{"formula": "orthorhombic Co-Al compound CoAl7", "sg": "Pmmm", "case": "biaxial ε∥ = +1.5%, (001) plane", "xc": "LDA", "D(E) averaged from about 0.2 eV below to about 0.2 eV above EF [states/eV per atom]": 0.349, "E_strain [meV/atom]": 4.009, "mean in-plane stress σ∥ (positive = tensile) [GPa]": 2.949}
{"formula": "trigonal GeHfO8Si2", "sg": "P3m1", "case": "at p = 3 GPa", "xc": "r²SCAN", "directional harmonic mean hole mass ⟨1/mh*⟩⁻¹ [m_0]": 1.726}
{"formula": "orthorhombic Ta-Mo-Co-Ni compound TaMoCo4Ni2", "sg": "Amm2", "case": "biaxial ε∥ = -0.8%, (010) plane", "xc": "LDA", "longest center-to-vertex distance in the Ni coordination polyhedron [Å]": 2.600, "out-of-plane strain normal to (010) [%]": 0.685}
{"formula": "cubic chromium ditelluride (CrTe2)", "sg": "Pa-3", "xc": "rev-vdW-DF2", "D(E) averaged from about 0.4 eV below to about 0.4 eV above EF [states/eV per atom]": 0.595, "largest atomic spin magnetic moment [μ_B]": 2.659, "energy relative to the 1T phase [meV/atom]": 52.05}
{"formula": "NiCu3", "sg": "Pm-3m", "case": "on the lattice of PtCu3", "xc": "LDA", "magnetization M [μB per atom]": 0.00}
{"formula": "hexagonal Rh-Co compound RhCo2", "sg": "P-6m2", "case": "+2% [0001] uniaxial strain, lateral dimensions fixed", "xc": "GGA-PBE", "mean nearest-neighbour (NN) spacing [Å]": 2.541, "d_min(Rh–first shell) [Å]": 2.614, "longest center-to-vertex distance in the Rh coordination polyhedron [Å]": 2.658}
{"formula": "hexagonal ordered Li3P0.5As0.5", "sg": "P-6m2", "case": "biaxial ε∥ = +4.5%, (10-10) plane", "xc": "AM05", "CBM effective mass [m_0]": 0.31}
{"formula": "L10 TiGa", "sg": "P4/mmm", "xc": "r²SCAN", "remark": "without LO-TO splitting", "highest phonon wavenumber at q = 0 (without LO–TO splitting) [1/cm]": 269}
{"formula": "FeCoB2", "sg": "P21/m", "xc": "GGA-PBE", "a-axis lattice constant [Å]": 3.956, "lattice parameter b [Å]": 3.010, "lattice constant c [Å]": 5.273, "ρ_calc [g cm⁻³]": 7.215, "mean nearest-neighbour (NN) spacing [Å]": 1.958}
{"formula": "Hf3SnSe4Te4", "case": "sheet", "xc": "rSCAN", "remark": "doubtful", "work function Φ [eV]": 5.44}
{"formula": "trigonal cadmium tin antimonide (CdSnSb2)", "sg": "P3m1", "case": "uniaxial strain ε = +1% along [0001]", "xc": "vdW-DF-C09", "calculated band gap [eV]": 0.00}
{"formula": "aluminium monosulfide (AlS)", "case": "isolated sheet, constrained to the AlSe lattice", "xc": "HSE06@PBE", "IP [eV]": 5.78}
{"formula": "matlockite (ClFPb)", "xc": "MACE-MPA-0 (machine-learned potential)", "mean atomic volume [Å³/atom]": 21.3, "experiment": "volume 20.31 Å³/atom (diffraction)"}
{"formula": "Sc2GaAlN4", "sg": "Cm", "case": "-4.5% biaxial strain in the (001) plane, other dimensions held", "xc": "CHGNet 0.3.0 (machine-learned potential)", "E_strain [meV/atom]": 58.28, "mean in-plane stress σ∥ (positive = tensile) [GPa]": -23.07}
{"formula": "tetragonal ordered Sc0.6In0.2Ga0.2N", "sg": "I4mm", "case": "uniaxial strain ε = -1% along [001]", "xc": "GGA-PBEsol", "a-axis lattice constant [Å]": 3.171, "lattice constant c [Å]": 22.12, "ρ_calc [g cm⁻³]": 5.816, "mean nearest-neighbour (NN) spacing [Å]": 2.151, "d_min(Sc–first shell) [Å]": 2.106, "longest center-to-vertex distance in the Sc coordination polyhedron [Å]": 2.309}
{"formula": "orthorhombic hafnium niobium titanium oxide (HfNbTi2O8)", "sg": "Cmm2", "xc": "LDA", "calculated band gap [eV]": 0.00}